DFT results

| Formula | Symmetry | Case | Method | Remark | Result | measured |
|---|---|---|---|---|---|---|
| 2H-gallium phosphide | - | - | DFT (PBEsol) | - | average volume per atom 20.6 A^3/atom | GaP (F-43m): volume 20.24 Å³/atom (diffraction) |
| Ga₅P₂As₃ | Imm2, No. 44 | - | DFT-LDA | - | calculated smallest direct gap 0.679 eV | GaAs0.6P0.4 (alloy, F-43m): band gap 1.91 eV (300 K) |
| rutile-type silica | - | (001) slab, 8.0 Å slab | DFT (PBE) | - | ionization energy 6.71 eV | SiO2 (amorphous): ionisation energy 9.4 eV |
| Ga3AlN4 | P3m1 | neutral N vacancy (site 4 of 4), 32-atom cell | DFT (PBE) | - | calculated largest Eg near the Fermi energy 1.690 eV; calculated HOMO-LUMO gap 0.000 eV | Ga3AlN4 (alloy, P63mc): band gap 3.95 eV (film, 106 nm, 300 K, spectroscopic ellipsometry) |
| HfTiGeSi3 | C2 | (100) surface, 6.5 Å film | DFT (PBEsol) | - | average nearest-neighbor distance 2.556 Å; film thickness t from the outermost nuclear positions 4.592 Å; minimum distance between any two atoms 2.509 Å | - |
| NbCu | P63/mmc | (10-10) surface, 6.9 Å film | DFT (PBEsol) | - | average nearest-neighbor distance 2.359 Å; film thickness t from the outermost nuclear positions 4.569 Å; minimum distance between any two atoms 2.227 Å | - |
| Cd₅S₂Se₂Te | I4̄m2, No. 119 | - | r2SCAN meta-GGA | - | average electron effective mass 0.11 m_e | - |
| 2H-tin disulfide | P3̄m1, No. 164 | - | PBE+D3(BJ) | - | average volume per atom 22.5 A^3/atom | - |
| 2H-tungsten ditelluride | - | - | rev-vdW-DF2 | - | formation energy -0.04 eV atom⁻¹ | WTe2 (Pmn21): formation enthalpy -38 kJ/mol, or -0.131 eV/atom (single crystal, 298.15 K, fluorine combustion calorimetry) |
| Sc₃InN₄ | Pmmm, No. 47 | neutral In vacancy, 32-atom host supercell | DFT (PBEsol) | doubtful: the moment doesn't fit the electron count, so bands are partly filled on this k-mesh | net spin magnetization integrated over the cell 2.097 μ_B; maximum local spin moment 0.161 μ_B | - |
| Hf2SnSiO8 | I-4m2 | - | DFT (PBE) | - | unit-cell edge length a 6.769 Å; unit-cell parameter c 6.423 Å | - |
| tungsten diphosphide | C2/m, No. 12 | (100) slab, 14.9 Å slab | DFT (PBE) | - | DOS near EF (about ±0.2 eV) 0.445 states/eV per atom | - |
| CuPt-ordered InAlP₂ | R3m, No. 160 | (112̄0) slab, 10.1 Å slab | r2SCAN meta-GGA | - | calculated band gap 1.42 eV | Al0.5In0.5P (alloy, F-43m): smallest direct gap 2.69 eV (film, 5 K) |
| ferrous chloride | R3̄m, No. 166 | 2D sheet, layer count 1 | DFT-LDA | - | E_vac − EF 5.67 eV | - |
| titanium monoxide | Pm3̄m, No. 221 | N incorporated on the O sublattice, 1 out of 12 | GFN1-xTB (tight binding) | - | DOS near EF (about ±0.4 eV) 1.507 states/eV per atom | - |
| stage-2 LiC₁₂ | - | - | PBE+D4 | - | DOS near EF (about ±0.4 eV) 0.127 states/eV per atom | - |
| InGaN₂ | P3m1, No. 156 | (112̄0) slab, 10.1 Å slab | HSE06@PBE | - | conduction band minimum below the vacuum level 4.44 eV | - |
| AlBN₂ | P3m1, No. 156 | (112̄0) slab, 5.7 Å slab | DFT-LDA | doubtful: it includes the strain energy of another functional's geometry | surface energy 1.00 J/m2 | - |
| Ge3Si | P63mc | - | HSE06 hybrid DFT | - | calculated smallest direct gap 0.897 eV | - |
| molybdenum diarsenide | I4/mmm, No. 139 | neutral B interstitial defect, 27-atom host supercell | PBE+D3(BJ) | - | DOS near EF (about ±0.4 eV) 0.635 states/eV per atom | - |
| CsCaBrCl₂ | P4/mmm, No. 123 | - | DFT (PBE) | - | average volume per atom 34.6 A^3/atom | - |
| gadolinium dicarbide | I4/mmm, No. 139 | (110) slab, 5.2 Å slab | r2SCAN+rVV10 | not the ground state | E_vac − EF 2.45 eV | - |
| Hf2TiSnS8 | P2/m | sheet, 1 layer | PBE+D3(BJ) | - | ionization energy 6.29 eV | - |
| CdZn3S3Se | R3m | - | DFT-LDA | doubtful: it includes the strain energy of another functional's geometry | formation energy -0.76 eV atom⁻¹ | - |